DFT results

r2SCAN gives RbCuCrS$_4$ (rubidium copper chromium sulfide) (I$\bar{4}$) a formation energy of -0.74 eV/atom.
r²SCAN+U gives Na$_2$LiMoF$_6$ (sodium lithium molybdenum fluoride) (P2$_1$/c) a formation energy of -2.98 eV/atom.
r²SCAN+U predicts that Pb$_3$Ni$_2$O$_{12}$P$_2$ (C2/m) has a formation energy of -1.68 eV/atom.
r²SCAN+rVV10 predicts that Ag$_3$PS$_4$ (C2) has a formation energy of -0.24 eV/atom.
Experiment gives FeMoO4 (phase not stated) a formation enthalpy of -1075 kJ/mol (298 K). r²SCAN+U gives FeMoO4 (P-421m) a formation energy of -1.85 eV/atom.
r²SCAN+rVV10 predicts that KF$_2$ (potassium fluoride) (R$\bar{3}$m) has a formation energy of -2.00 eV/atom.
PBEsol gives YPtGe (yttrium platinum germanide) (Imm2) a formation energy of -1.17 eV/atom.
r²SCANh gives InLuTeO$_6$ (P321) a formation energy of -2.19 eV/atom.
r2SCAN gives AlHTe (Immm) a formation energy of -0.20 eV/atom.
r²SCAN+rVV10 predicts that La$_2$SeCl$_2$F$_2$ (R$\bar{3}$m) has a formation energy of -3.39 eV/atom.
r2SCAN gives LaPt3B2 (P6/mmm) a formation energy of -0.59 eV/atom.
r2SCAN gives GdTaRu$_4$Si$_3$ (gadolinium tantalum ruthenium silicide) (P4/nmm) a formation energy of -0.82 eV/atom.
r²SCAN+U predicts that NiMnAl$_2$O$_6$ (nickel manganese aluminum oxide) (R$\bar{3}$) has a formation energy of -2.46 eV/atom.
r2SCAN predicts that Hf$_5$Sn$_3$C (hafnium tin carbide) (P6$_3$/mcm) has a formation energy of -0.61 eV/atom.
r²SCAN+rVV10 gives NbCoPt$_2$ intermetallic (I4/mmm) a formation energy of -0.55 eV/atom.
r²SCAN+rVV10 gives Bi$_2$Sc$_2$Hf$_3$S$_{12}$ (bismuth scandium hafnium sulfide) (P1) a formation energy of -1.51 eV/atom.
r²SCAN+rVV10 gives K$_2$Cd$_3$Te$_4$ (potassium cadmium telluride) (P4$_2$/mcm) a formation energy of -0.77 eV/atom.
In experiments on As (yellow), the formation enthalpy is 14.6 kJ/mol (298 K). PBE gives As (Cmmm) a formation energy of 0.15 eV/atom.
In the lab, Pd3Y (Pm-3m) shows a formation enthalpy of -316 kJ/mol (direct synthesis calorimetry). PBE predicts that AuCu3-type Pd$_3$Y has a formation energy of -0.86 eV/atom.
PBE+U gives BaMn3O4 (Pmn21) a formation energy of -2.21 eV/atom.
r²SCAN+rVV10 predicts that Co2O2(SO4)·3H2O (P1) (no spin) has a formation energy of -1.21 eV/atom.
PBE gives Pb3IF5 (Pmn21) a formation energy of -2.04 eV/atom.
r²SCAN0 predicts that MgB$_2$O$_4$ (C2) has a formation energy of -2.78 eV/atom.
r2SCAN gives Mn$_2$FeIr$_5$ intermetallic (P4/mmm) a formation energy of -0.24 eV/atom.